DFT (LDA) predicts that half-Heusler NiTiGe has a min. optical phonon freq. at Γ (imag. as negative) of 255.3 cm^-1.
DFT (r2SCAN) predicts that tetragonal Ge₂SiC (space group P4̄m2) (+1% equibiaxial strain in (100)) has an electronic DOS in a window of about ±0.2 eV centered on the Fermi energy of 0.048 states/eV per atom, a strain energy per atom of 2.604 meV/atom and a mean in-plane stress σ∥ (positive = tensile) of 2.542 GPa.
revTPSS gives cubic strontium magnesium tungstate (remark: doubtful) an effective mass of electrons of 1.07 m_0.
DFT (r2SCAN) gives Re2S3Se (space group P3m1) (remark: doubtful: it includes the strain energy of another functional's geometry) a formation energy of -0.27 eV/atom.
As measured, ZrO2 (P42/nmc) has a volume of 11.13 Å³/atom (diffraction). DFT (LDA) gives t-zirconium dioxide a cell volume per atom of 10.8 Å³ per atom.
PET-OMat-S (machine-learned potential) predicts that tetragonal ordered Sn₀.₁₂₅Ge₀.₁₂₅Si₀.₇₅ (space group P4̄2m) (+2.25% axial strain in the [110] direction) has a cell volume per atom of 22.7 Å³ per atom.
PW91 predicts that K2TaNbO6 (space group R3m) has a computed direct gap Eg,dir of 1.946 eV.
Measurements on unstrained TiO2 (anatase, I41/amd) find a band gap of 3.2 eV. HSE06+SOC gives cubic TiO₂ (titanium dioxide) (space group Fm3̄m) (keeping the HfO₂ lattice) a computed energy band gap of 2.41 eV.
As measured, Mg0.25Zn0.75Te (alloy, F-43m) has a band gap of 2.4 eV (UV-vis-NIR transmittance). HSEsol gives monoclinic ordered Mg₀.₂₅Zn₀.₇₅Te (space group Cm) a computed energy band gap of 2.15 eV.
DFT (LDA) gives Co2AlSi2 (space group P-3m1) an electronic DOS in a window of about ±0.2 eV centered on the Fermi energy of 0.301 states/eV per atom.
PET-OMat-S (machine-learned potential) gives tetragonal GaNaS₂ (space group I4/mcm) a min. optical phonon freq. at Γ (imag. as negative) of 59.84 cm^-1.
PBE+U gives Ca5Mn4O12 (space group P-62m) a net spin moment of 0.67 μB/atom.
DFT-PBE gives rhombohedral Mn₃CrGe₄ (space group R3) (-1.2% axial strain in the [0001] direction) a net spin moment of 0.87 μB/atom.
DFT-PBEsol predicts that L10 FeNi (space group P4/mmm) (-1% biaxial strain in the (001) plane) has an εzz (z normal to the (001) plane) of 0.964 %.
DFT-PBE gives a freestanding sheet of PtWSe₄ an electronic DOS in a window of about ±0.2 eV centered on the Fermi energy of 0.503 states/eV per atom.
hybrid DFT (HSE06) predicts that ScBiO3 (space group Cc) has a computed direct gap Eg,dir of 3.974 eV.
r2SCAN+SOC gives orthorhombic ordered SnS₀.₅Se₀.₅ (space group Pmm2) (-2% equibiaxial strain in (001)) a cell volume per atom of 25.8 Å³ per atom.
DFT-PBE gives orthorhombic In₄FeCa (space group Cmcm) an a of 4.436 angstrom, a b-axis lattice constant of 17.16 angstrom and a cell parameter along the c axis of 7.528 angstrom.
DFT (LDA) gives orthorhombic Co₃RuSi₈ (space group Cmmm) an electronic DOS in a window of about ±0.4 eV centered on the Fermi energy of 0.400 states/eV per atom.
DFT-PBEsol predicts that hexagonal LuH₃O₃ (space group P6₃) (-1.5% equibiaxial strain in (112̄0)) has a hole eff. mass (directional harmonic avg.) of 1.072 m_0, a strain energy per atom of 2.043 meV/atom and a mean in-plane stress σ∥ (positive = tensile) of -2.319 GPa.
DFT-PBE predicts that a freestanding sheet of VOBrI (keeping the NbOBrI lattice) has a VBM depth below vacuum of 5.46 eV.
DFT-PBE predicts that tetragonal ZrHfPb₂O₆ (space group P4/mmm) (remark: doubtful) has a hole eff. mass (directional harmonic avg.) of 1.739 m_0.
DFT-PBEsol gives tetragonal GaSb (gallium antimonide) (space group I4̄m2) a cell volume per atom of 22.8 Å³ per atom.
When Hf0.5Ti0.5O2 (orthorhombic, Pbcn) is measured, the optical gap is 3.42 eV (film, annealed, indirect allowed transition, XPS Hf:Ti 0.38:0.62, optical absorption). DFT-PBEsol gives orthorhombic ordered Hf₀.₅Ti₀.₅O₂ (space group Pmn2₁) (-3% axial strain in the [010] direction) a computed energy band gap of 3.68 eV.